Calculated properties

Formula & Space group & Case & measured & Method & Remark & Result \\
\hline
Zn$_{5}$S$_{2}$Se$_{2}$Te & I4mm & - & - & PET-MAD-S 1.6 (machine-learned potential) & - & formation energy -0.58 eV/atom \\
Sr2ZrTiO6 & Fm-3m & on the lattice of Ba2ZrTiO6 & - & SCAN & - & calculated band gap 2.74 eV \\
Ta$_{2}$ScYO$_{8}$ & C2 & (001) biaxial strain, ε = +0.5% & - & MACE-MPA-0 (machine-learned potential) & - & energy relative to the unstrained cell 0.394 meV/atom; mean in-plane stress, positive in tension 1.043 GPa \\
Sn$_{2}$Pd$_{3}$Au$_{3}$ & Pm & - & - & PET-OMat-S (machine-learned potential) & without LO-TO splitting & highest zone-center phonon 179 cm-1 \\
ordered Ga$_{0.25}$Al$_{0.75}$As & Amm2 & - & Ga0.25Al0.75As (alloy, F-43m): band gap 2.0 eV (300 K, indirect, Schottky barrier photoresponse) & PBEsol & - & calculated band gap 1.06 eV \\
rhombohedral Bi & R-3m & - & - & optB88-vdW & doubtful & density of states within about 0.4 eV of the Fermi level 0.185 states/eV per atom \\
ScNbC2 & R-3m & - & - & PBE & - & lattice constant a 3.202 Å; lattice constant c 15.92 Å; density 5.705 g/cm³; mean distance to the nearest neighbour 2.255 Å; shortest distance from C to its first shell of neighbours 2.233 Å; longest distance from C to its first shell of neighbours 2.319 Å \\
CuAlSiSe4 & I-4 & -1.5% biaxial strain in the (001) plane & - & PW91+U & - & calculated smallest direct gap 2.063 eV \\
TiHfPb$_{2}$O$_{6}$ & Pmm2 & - & - & PBEsol & doubtful & hole mass (harmonic mean over directions) 0.504 m_e \\
NbAlO$_{4}$ & P-4m2 & - & - & r2SCAN & - & lowest optical phonon at the zone centre (negative if imaginary) 14.02 cm⁻¹ \\
Co$_{3}$Mn & R-3m & -1.5% equibiaxial strain in (0001), other strain components zero & - & SevenNet-0 (machine-learned potential) & - & energy relative to the unstrained cell 7.441 meV/atom; mean in-plane stress, positive in tension -8.655 GPa \\
Sb$_{2}$Ge$_{3}$O$_{9}$ & - & ultrathin sheet, uniaxial ΔL/L$_{0}$ = +0.5% along the in-plane direction orthogonal to a shortest lattice vector & - & PBEsol & - & ionization potential 6.43 eV \\
CuPt$_{4}$Ta$_{2}$Ti$_{3}$ & P4mm & - & - & RPBE & - & density of states within about 0.2 eV of the Fermi level 0.949 states/eV per atom \\
PbGeC$_{14}$ & Imm2 & - & - & PBE & - & density of states within about 0.4 eV of the Fermi level 0.130 states/eV per atom \\
TiSnBa$_{2}$O$_{6}$ & P4mm & - & - & revPBE & doubtful: it includes the strain energy of another functional's geometry & energy relative to the Pmm2 structure -9.45 meV/atom \\
AlIn$_{3}$B$_{2}$N$_{6}$ & Amm2 & - & - & rev-vdW-DF2 & doubtful: the gap is so narrow that the bands may be crossed or inverted & calculated band gap 0.04 eV \\
Co$_{3}$Ti$_{3}$Ge$_{2}$Si & P-62m & - & - & PBEsol & - & formation energy -0.75 eV/atom \\
Sn$_{2}$ZnCaO$_{6}$ & R3 & - & - & PBE & - & formation energy -1.88 eV/atom \\
Sn$_{2}$SrSi$_{2}$ & P-3m1 & +2.25% strain applied along the [0001] axis & - & PBEsol & doubtful & density of states within about 0.2 eV of the Fermi level 0.278 states/eV per atom \\
ordered WSe$_{0.5}$Te$_{1.5}$ & P-6m2 & P3m1 ordered phase, 0% dissimilar pairs & - & HSE06 & - & calculated band gap 0.51 eV \\
Hf$_{2}$S$_{2}$SeTe & P3m1 & +2.4% equibiaxial strain in (0001), other strain components zero & - & rev-vdW-DF2 & doubtful & density of states within about 0.2 eV of the Fermi level 0.272 states/eV per atom \\
Re$_{3}$Nb & Cmmm & - & - & r²SCAN+SOC & doubtful: it includes the strain energy of another functional's geometry & formation energy 0.09 eV/atom \\
HgCaMg$_{2}$O$_{4}$ & R3m & at p = 5 GPa & - & r²SCAN+D3(BJ) & - & hole mass (harmonic mean over directions) 1.545 m_e \\
cubic Si$_{3}$N$_{4}$ & - & - & band gap 4.8 eV (cubic spinel, powder, soft X-ray absorption and emission spectroscopy) & GLLB-SC & - & calculated band gap 5.88 eV \\
ordered Cu$_{2}$Sb$_{0.5}$As$_{0.5}$ & P4mm & (001) biaxial strain, ε = +2.25% & - & PET-MAD-S 1.6 (machine-learned potential) & - & volume 15.4 Å³/atom \\
In6Se7 & P21/m & +2% uniaxial strain along [100], other dimensions held & unstrained In6Se7 (monoclinic, In6Te7 type, P21/m): band gap 0.34 eV (indirect) & r2SCAN & - & calculated band gap 0.34 eV \\
PdPtGe & P-62m & - & - & SevenNet-l3i5 (machine-learned potential) & - & bulk modulus 158 GPa \\
AlGa$_{2}$InO$_{6}$ & R3 & +3% [1-100] uniaxial strain, lateral dimensions fixed & - & PBEsol & doubtful & hole mass (harmonic mean over directions) 1.566 m_e \\
rock salt HfC & - & - & - & PET-MAD-S 1.6 (machine-learned potential) & - & volume 12.5 Å³/atom \\
Sr$_{2}$SbNbO$_{6}$ & Amm2 & - & - & PBE & doubtful: it includes the strain energy of another functional's geometry & formation energy -2.42 eV/atom \\
WMoS2Se2 & P-6m2 & -1.2% biaxial strain in the (0001) plane & - & rev-vdW-DF2 & without LO-TO splitting & highest zone-center phonon 423 cm-1 \\
Be$_2$RuPt & P4/mmm, #123 & P = 2 GPa & - & PBE & doubtful; without LO-TO splitting & highest zone-center phonon 914 cm-1 \\